Compound; Symmetry; Case; Functional; Remark; Result; experimental value
Co2AlInO8; P-1; NM calculation; r2SCAN; -; "lattice parameter a 4.612 Å; c-axis lattice parameter 5.158 Å; ρ 5.654 g/cm³; mean nearest-neighbour (NN) spacing 1.862 Å"; -
FeB-type hafnium monosilicide; Pnma; -; PBEsol; -; "lattice parameter a 6.823 Å; lattice constant b 3.758 Å; c-axis lattice parameter 5.202 Å; ρ 10.29 g/cm³; mean nearest-neighbour (NN) spacing 2.568 Å"; a = 6.889, b = 3.772, c = 5.223 Å (diffraction, on the paper's own axes), density = 10.27 g/cm³ (FeB type)
Y2Mn2Ga2B; C2/m; (100) biaxial strain, ε = -0.5%; r2SCAN; -; "lattice parameter a 10.43 Å; lattice constant b 3.733 Å; c-axis lattice parameter 7.064 Å; ρ 6.281 g/cm³; mean nearest-neighbour (NN) spacing 2.283 Å; shortest Ga–neighbor distance in the first coordination shell 2.444 Å"; -
Sr2SnH8; C2/m; (001) biaxial strain, ε = -2%; HSE06; -; "lattice parameter a 9.685 Å; lattice constant b 7.385 Å; c-axis lattice parameter 4.642 Å; ρ 3.191 g/cm³; mean nearest-neighbour (NN) spacing 2.045 Å; shortest H–neighbor distance in the first coordination shell 1.776 Å"; -
Cu2MnSiS3Se; Cm; -; HSE06; -; "lattice parameter a 7.730 Å; lattice constant b 7.700 Å; c-axis lattice parameter 6.485 Å; ρ 4.098 g/cm³; mean nearest-neighbour (NN) spacing 2.239 Å; β (conventional cell) 126.0 degrees"; -
ScTa2Ga4; I4/mmm; -; r2SCAN; -; "lattice parameter a 6.599 Å; c-axis lattice parameter 5.497 Å; ρ 9.513 g/cm³; mean nearest-neighbour (NN) spacing 2.684 Å"; -
MoWRu6Ge8; R3; -; r2SCAN; -; "lattice parameter a 6.918 Å; c-axis lattice parameter 16.90 Å; ρ 10.43 g/cm³; mean nearest-neighbour (NN) spacing 2.453 Å"; -
ErSeI; Pmmn; (001) biaxial strain, ε = -0.5%; rVV10; not the ground state; "lattice parameter a 4.202 Å; lattice constant b 5.642 Å; c-axis lattice parameter 8.739 Å; ρ 5.981 g/cm³; mean nearest-neighbour (NN) spacing 2.907 Å; shortest I–neighbor distance in the first coordination shell 3.049 Å"; -
B6AlSb6As; R3m; at 2 GPa; r2SCAN; -; "lattice parameter a 3.706 Å; c-axis lattice parameter 65.31 Å; ρ 5.754 g/cm³; mean nearest-neighbour (NN) spacing 2.252 Å; ⟨dNN⟩ (B site, 4-fold coordination) 2.254 Å"; -
CClF3 (CFC-13); Cmc21; at 6 GPa; HSE06+D3; -; "lattice parameter a 6.455 Å; lattice constant b 8.864 Å; c-axis lattice parameter 4.313 Å; ρ 2.811 g/cm³; mean nearest-neighbour (NN) spacing 1.407 Å"; -
Mo2As3; C2/m; uniaxially strained by -2% along [001]; r2SCAN; -; "lattice parameter a 13.21 Å; lattice constant b 3.319 Å; c-axis lattice parameter 9.470 Å; ρ 8.018 g/cm³; mean nearest-neighbour (NN) spacing 2.505 Å; shortest As–neighbor distance in the first coordination shell 2.468 Å"; Mo2As3 (C2/m): b = 3.235, c = 9.643 Å (quoted from ICSD 43184, on the paper's own axes)
Sr2CaIn2As4; C2/m; -; r2SCAN; -; "lattice parameter a 16.20 Å; lattice constant b 4.241 Å; c-axis lattice parameter 7.559 Å; ρ 5.007 g/cm³; mean nearest-neighbour (NN) spacing 2.803 Å; β (conventional cell) 108.0 degrees"; -
La4RhAg3; Pmm2; -0.75% biaxial strain in the (100) plane; r2SCAN; -; "lattice parameter a 4.117 Å; lattice constant b 4.859 Å; c-axis lattice parameter 10.98 Å; ρ 7.423 g/cm³; mean nearest-neighbour (NN) spacing 2.941 Å; shortest La–neighbor distance in the first coordination shell 2.596 Å"; -
LaZnPS; R-3m; -; PBEsol; -; "lattice parameter a 4.316 Å; c-axis lattice parameter 33.15 Å; ρ 4.980 g/cm³; mean nearest-neighbour (NN) spacing 2.574 Å"; -
Ti3Ag3Au; Cmmm; (010) biaxial strain, ε = -1.6%; PBEsol; -; "lattice parameter a 4.611 Å; lattice constant b 21.33 Å; c-axis lattice parameter 4.612 Å; ρ 9.723 g/cm³; mean nearest-neighbour (NN) spacing 2.732 Å; shortest Au–neighbor distance in the first coordination shell 2.716 Å"; -
InTlF6; R-3; -; PBEsol; -; "lattice parameter a 5.333 Å; c-axis lattice parameter 14.97 Å; ρ 5.853 g/cm³; mean nearest-neighbour (NN) spacing 2.097 Å"; -